Q: What does r2SCAN+rVV10 give for Cr3FeO12Tb4 (space group #10)?
A: The formation energy is -3.1 eV/atom.

Task: estimate the DFT-r2SCAN result for Ag2Au3Rb (space group #191).
Answer: formation energy -0.2 eV/atom

Task: estimate the r2SCAN+rVV10 result for ClErS (space group #59).
Answer: formation energy -2.5 eV/atom

Q: What does DFT-PBEsol give for Bi2La3Te3 (space group #129)?
A: The formation energy is -1.3 eV/atom.

Experimentally, PtS2 (P-3m1) has a formation enthalpy of -108.8 kJ/mol.
Task: estimate the DFT-HSE06 result for PtS2 (space group Fd-3m).
Answer: formation energy -0.4 eV/atom

Task: estimate the DFT-r2SCAN result for zircon-type AsO4Y.
Answer: formation energy -2.6 eV/atom

As measured, CaS (Fm-3m) has a formation enthalpy of -476 kJ/mol, or -2.47 eV/atom (298 K).
Q: What does vdW-DF3-opt2 give for CaS (space group F-43m)?
A: The formation energy is -2.0 eV/atom.

Task: estimate the rev-vdW-DF2 result for NY2 (space group #166).
Answer: formation energy -1.2 eV/atom

Task: estimate the PBE0 result for AcNbO6Zr (space group #14).
Answer: formation energy -3.4 eV/atom

Task: estimate the DFT-r2SCAN result for Mg2Si5N8 (space group Cc).
Answer: formation energy -1.3 eV/atom

Task: estimate the DFT-r2SCAN result for Sr2Mg2Ge3 (space group Cmcm).
Answer: formation energy -0.6 eV/atom

Q: What does r2SCANh give for La4O24Pb4Ti7 (space group #147)?
A: The formation energy is -3.1 eV/atom.

In experiments on FeLiO2 (alloy, Fm-3m), the formation enthalpy is -750.7 kJ/mol (solution calorimetry).
Q: What does r2SCAN+U give for gamma-FeLiO2?
A: The formation energy is -1.9 eV/atom.

Task: estimate the DFT-r2SCAN result for AgGaP4Si2 (space group #82).
Answer: formation energy -0.3 eV/atom

Q: What does DFT-r2SCAN give for F6GeMg (space group #148)?
A: The formation energy is -3.1 eV/atom.

In the lab, La2Te3 (I-43d) shows a formation enthalpy of -724 kJ/mol (298 K).
Task: estimate the r2SCAN+rVV10 result for La2Te3 (space group Pnma).
Answer: formation energy -1.9 eV/atom